We ran DFT (PBE) on CaMnSnO4 in Imma (+2% uniaxial strain along [100]) (remark: doubtful) and found that its density of electronic states g(E) within roughly 0.4 eV on either side of the Fermi level is 0.091 states/eV per atom and its spin polarization near the Fermi level is 61.44 %.
When Al₅CoMoTi in P4/mmm (+1% uniaxial strain along [100]) is calculated with DFT (PBE), the V/N is 14.7 Å³/atom.
We ran DFT (PBE) on CoPtNi in Imm2 (-2% biaxial strain in the (001) plane) and found that its calculated bandgap energy is 0.00 eV.
When LaYSc2O6 in P-3m1 (+3% biaxial strain in the (10-10) plane) is calculated with DFT (PBE), the hole eff. mass (directional harmonic avg.) is 1.627 m_0, the energy relative to the unstrained structure is 15.69 meV atom⁻¹ and the direction-averaged in-plane stress σip (positive for tension) is 5.793 GPa.
We ran PET-OMat-S (machine-learned potential) on a 2D form of FeTe (iron(II) telluride) (remark: without LO-TO splitting) and found that its highest optical phonon frequency at Γ is 274 cm-1.
We ran DFT (PBE) on HfO₆PbSrZr in I-4 (remark: doubtful) and found that its electron band mass is 0.49 m_0.
When AuCu₃Sn₄ in P-3m1 (+1.2% shear strain between [11-20] and [1-100]) is calculated with DFT-LDA, the density of electronic states g(E) within roughly 0.2 eV on either side of the Fermi level is 0.353 states/eV per atom.
We ran DFT (r2SCAN) on ordered PbZr₀.₅Ti₀.₅O₃ in P4/mmm (at 6 GPa) and found that its V/N is 13.0 Å³/atom.
When Ga₂TiZn in P4/mmm (+1.5% uniaxial strain along [001], other dimensions held) is calculated with PET-OMat-S (machine-learned potential), the energy relative to the unstrained structure is 1.853 meV atom⁻¹ and the uniaxial tensile stress (negative in compression) is 2.583 GPa.
When thortveitite-type Mg2As2O7 in C2/m (-1% uniaxial strain along [100]) is calculated with PET-OMat-S (machine-learned potential), the energy relative to the unstrained structure is 0.362 meV atom⁻¹ and the uniaxial tensile stress (negative in compression) is -0.928 GPa.
When ScN (Fm-3m) is measured, the highest zone-centre phonon is 340.7 cm⁻¹ (film, spectroscopic ellipsometry). We ran DFT (PBE) on rock-salt scandium nitride in Fm-3m (-1% biaxial strain in the (001) plane) (remark: without LO-TO splitting) and found that its highest optical phonon frequency at Γ is 317 cm-1.
When SbSe3 in P4/mmm is calculated with DFT (PBEsol) (remark: without LO-TO splitting), the highest optical phonon frequency at Γ is 119 cm-1.
When AlBrLiP in P6₃mc is calculated with DFT (PBEsol), the volumetric mass density is 2.514 g/cm3, the average nearest-neighbor distance ⟨dNN⟩ is 2.364 angstrom, the cell parameter a is 4.169 angstrom, the lattice constant c is 12.71 angstrom and the average distance from the Br site to its 4 nearest neighbors is 2.787 angstrom.
When CoNa₂O₂ in C2/c is calculated with PBE+U, the formation energy is -1.45 eV atom⁻¹.
When S₂Sc₂Se in P-3m1 is calculated with PBE+D3(BJ) (remark: doubtful), the electron band mass is 1.32 m_0.
We ran DFT (PBE) on PbSrSn2O6 in Fm-3m and found that its bulk modulus B0 is 144 GPa.
We ran HSE06@PBE on ordered Ge₁.₅Si₁.₅N₄ in R3 (-1.2% biaxial strain in the (0001) plane) and found that its calculated smallest valence-to-conduction band gap at the same k-point is 4.629 eV.
We ran PET-MAD-S 1.6 (machine-learned potential) on BrF₂La₂N in P-6m2 and found that its VRH shear modulus G is 23.49 GPa, its polycrystalline Young's modulus (Hill) is 63.80 GPa, its C11 is 160.3 GPa, its C12 is 83.22 GPa, its C13 is 31.96 GPa and its C33 is 99.32 GPa.
We ran HSE06@PBE on Al6P5N in P31m (+2.4% biaxial strain in the (0001) plane, other dimensions held) and found that its calculated smallest valence-to-conduction band gap at the same k-point is 2.256 eV.
We ran DFT-LDA on InN₆Sc₂Y₃ in Cm and found that its hole eff. mass (directional harmonic avg.) is 0.555 m_0.
We ran PET-OMat-S (machine-learned potential) on ordered NiGe₀.₅Si₀.₅ in P2₁ and found that its V/N is 12.3 Å³/atom.
When anti-CdCl2-type caesium oxide (+2.4% biaxial strain in the (0001) plane, other dimensions held) is calculated with DFT (r2SCAN), the average nearest-neighbor distance ⟨dNN⟩ is 2.881 angstrom, the minimum first-shell coordination distance d_min of Cs is 2.881 angstrom and the maximum distance from Cs to its first-shell neighbors is 2.881 angstrom.
We ran MACE-MPA-0 (machine-learned potential) on CSiTaTi in R3m (remark: without LO-TO splitting) and found that its highest optical phonon frequency at Γ is 547 cm-1.
When Sn4SSe3 (alloy, Pnma) is measured, the band gap is 0.94 eV (300 K). When Sn4SSe3 in Pm is calculated with HSEsol, the calculated smallest valence-to-conduction band gap at the same k-point is 1.193 eV.
When AlGa₂Sb₃ in P3m1 is calculated with DFT (r2SCAN), the lowest ω_opt(Γ) (< 0 if imaginary) is 31.34 cm-1.
We ran HSE06@PBE on SrAl2HfO6 in P4/mmm (at 6 GPa) and found that its calculated bandgap energy is 3.94 eV.
We ran DFT (PBEsol) on BaLi₂S₂ in P-3m1 (remark: without LO-TO splitting) and found that its highest optical phonon frequency at Γ is 396 cm-1.
When FeSb in P63/mmc is calculated with DFT (PBE) (remark: doubtful), the total magnetic moment per atom is 0.65 μB per atom.
When AuBr₄Ga in C2/m is calculated with PBE+D3(BJ) (remark: doubtful), the average nearest-neighbor distance ⟨dNN⟩ is 2.387 angstrom.
We ran DFT (PBEsol) on Mg₆S₄SeTe in P3m1 (remark: without LO-TO splitting) and found that its highest optical phonon frequency at Γ is 395 cm-1.
We ran DFT (r2SCAN) on Hf₃Se₇TaTe in P3m1 and found that its density of electronic states g(E) within roughly 0.4 eV on either side of the Fermi level is 0.255 states/eV per atom.
When O₈Sn₃Zn₂ in P6₃mc (-2% biaxial strain in the (0001) plane) is calculated with DFT (PBEsol), the electron band mass is 0.22 m_0.